| formula | space group | system | theory | remark | result | lab value |
|---|---|---|---|---|---|---|
| B1 ScN | - | - | GGA-PBE | - | N(E) within ~0.2 eV of E_F 0.022 states/eV per atom; shear modulus (VRH average) 156.0 GPa; Hill-averaged Young's modulus 371.3 GPa; second-order elastic constant C11 389.4 GPa; second-order elastic constant C12 105.0 GPa; second-order elastic constant C44 165.9 GPa | - |
| monoclinic Sc2YAl3N6 | C2/m | - | GGA-PBE | - | crystal density 4.320 g/cm³; mean NN distance 2.070 angstrom; a-axis lattice constant 9.985 angstrom; unit-cell parameter b 4.451 angstrom; lattice parameter c 6.298 angstrom; β angle of the conventional unit cell 109.2 deg | - |
| tetragonal CoNiAl2 | P4/mmm | - | revTPSS | - | magnetic moment per atom 0.15 μB per atom | - |
| wurtzite CdTe | P63mc | +0.8% biaxial strain parallel to (0001) | HSE06@PBE | - | calculated lowest direct band-gap energy E_dir 1.532 eV | CdTe (P63mc): band gap 1.47 eV (film, UV-Vis absorption) |
| GeSnO4 | Cmmm | +3% uniaxial strain along [010], other dimensions held | LDA | doubtful: the pseudopotential, basis or grid may have caused an error | softest optical mode frequency at q = 0 (negative if unstable) 112.5 cm-1 | - |
| CaCdF4 | P4/nmm | - | PET-MAD-S 1.6+D3(BJ) (machine-learned potential) | without LO-TO splitting | highest optical phonon frequency at Γ 481 cm-1 | - |
| SnS2 | Fd-3m | - | SCAN | - | calculated lowest direct band-gap energy E_dir 1.572 eV | SnS2 (CdI2 type (C6), P-3m1): smallest direct gap 2.88 eV (direct transition, optical absorption) |
| rhombohedral ScInO3 | R3c | - | WC | - | electron effective mass 0.39 m_e | - |